Calculated properties

## rhombohedral potassium scandium telluride KScTe2 (R3m)
hybrid DFT (HSE06) results
calculated least direct gap: 2.20 eV

## Ca4SnS5 (I4/mmm)
hybrid DFT (HSE06) results
calculated least direct gap: 0.77 eV
density: 3.11 g/cm³
energy above competing phases: 26 meV/atom

## tetragonal gold aluminum sulfide AuAlS2 (I-42d)
hybrid DFT (HSE06) results
calculated least direct gap: 1.91 eV

## hexagonal strontium gallium nitride Sr3GaN3 (P63/m)
hybrid DFT (HSE06) results
calculated least direct gap: 1.55 eV
density: 4.65 g/cm³
energy above competing phases: -21 meV/atom
experiment: density = 4.616 g/cm³ (hexagonal, 235 K, X-ray density)

## MgHgP2S6 (R3)
hybrid DFT (HSE06) results
calculated least direct gap: 2.96 eV

## Sc4C3 (I-43d)
hybrid DFT (HSE06) results
calculated least direct gap: 1.03 eV
density: 3.85 g/cm³
energy above competing phases: -39 meV/atom

## trigonal GaSeI (P3m1)
hybrid DFT (HSE06) results
calculated least direct gap: 0.87 eV

## Ga4SeS3 (R3m)
hybrid DFT (HSE06) results
calculated least direct gap: 2.29 eV

## orthorhombic rubidium thiocyanate (RbSCN) (Ima2)
hybrid DFT (HSE06) results
calculated least direct gap: 5.41 eV

## rhombohedral potassium indium sulfide KInS2 (R-3m)
hybrid DFT (HSE06) results
calculated least direct gap: 3.13 eV
density: 3.78 g/cm³
energy above competing phases: 59 meV/atom

## NiAs-type magnesium telluride (P63/mmc)
hybrid DFT (HSE06) results
calculated least direct gap: 2.80 eV
calculated band gap with spin-orbit coupling: 1.24 eV
experiment: MgTe (phase not stated): band gap = 3.49 eV; MgTe (zincblende, F-43m): band gap = 3.4 eV (direct, low temperature)

## rhombohedral bismuth selenide (R-3m)
r2SCAN+rVV10 results
calculated least direct gap: 0.62 eV
experiment: band gap = 0.28 eV (tetradymite type)

## ZnCrO4 (Cmcm)
hybrid DFT (HSE06) results
calculated least direct gap: 3.38 eV

## β-BaCu2S2
hybrid DFT (HSE06) results
calculated least direct gap: 1.42 eV
experiment: BaCu2S2 (α, Pnma): band gap = 2.3 eV

## trigonal SrMgSbH (P3m1)
hybrid DFT (HSE06) results
calculated least direct gap: 2.87 eV
density: 4.16 g/cm³

## cubic lithium radium fluoride LiRaF3 (Pm-3m)
hybrid DFT (HSE06) results
calculated least direct gap: 9.09 eV
density: 7.05 g/cm³
energy above competing phases: 11 meV/atom

## monoclinic GeOsSe (P21/c)
r2SCAN+rVV10 results
calculated least direct gap: 0.90 eV

## monoclinic NbO2(OCN) (Pc)
rev-vdW-DF2 results
calculated least direct gap: 2.20 eV

## monoclinic zirconium nitride iodide (ZrNI) (Cc)
hybrid DFT (HSE06) results
calculated least direct gap: 2.35 eV

## monoclinic thallium indium disulfide (TlInS2) (C2/c)
hybrid DFT (HSE06) results
calculated least direct gap: 2.15 eV
calculated band gap with spin-orbit coupling: 2.05 eV
experiment: smallest direct gap = 2.28 eV (monoclinic layered, 300 K, optical measurements), band gap = 2.2 eV (indirect)

## orthorhombic BeGeN2 (Pna21)
hybrid DFT (HSE06) results
calculated least direct gap: 5.06 eV
experiment: BeGeN2 (Pmc21): band gap = 4.9 eV (powder, diffuse reflectance)

## Zn3In2O6 (R3m)
hybrid DFT (HSE06) results
calculated least direct gap: 2.23 eV
experiment: Zn3In2O6 (lamellar, wurtzite-type ZnO slabs interspersed with InO3 lamella, R-3m): band gap = 2.6 eV

## monoclinic mercury tin chloride HgSnCl3 (C2/m)
hybrid DFT (HSE06) results
calculated least direct gap: 3.11 eV

## Rb2PdP2 (Cmcm)
hybrid DFT (HSE06) results
calculated least direct gap: 2.00 eV

## monoclinic sodium silver bismuth sulfide NaAgBi2S4 (P2/m)
hybrid DFT (HSE06) results
calculated least direct gap: 2.02 eV

## tetragonal lithium calcium tantalum oxide LiCa2Ta3O10 (I-4m2)
hybrid DFT (HSE06) results
calculated least direct gap: 4.19 eV
density: 6.24 g/cm³
energy above competing phases: 77 meV/atom

## monoclinic zirconium titanium sulfide ZrTi2S6 (C2/m)
hybrid DFT (HSE06) results
calculated least direct gap: 1.31 eV

## cubic double perovskite strontium aluminum niobate
hybrid DFT (HSE06) results
calculated least direct gap: 4.53 eV

## tetragonal cesium silver vanadium oxide CsAg2VO4 (I-42m)
hybrid DFT (HSE06) results
calculated least direct gap: 3.13 eV

## 2H-tungsten sulfoselenide
hybrid DFT (HSE06) results
calculated least direct gap: 2.14 eV
experiment: WSeS (alloy, P63/mmc): optical gap = 1.77 eV (1 layer, micro-photoluminescence peak)

## orthorhombic SiHBr (Pnma)
hybrid DFT (HSE06) results
calculated least direct gap: 3.19 eV

## monoclinic cesium tellurate (Cs2TeO4) (C2/m)
hybrid DFT (HSE06) results
calculated least direct gap: 4.90 eV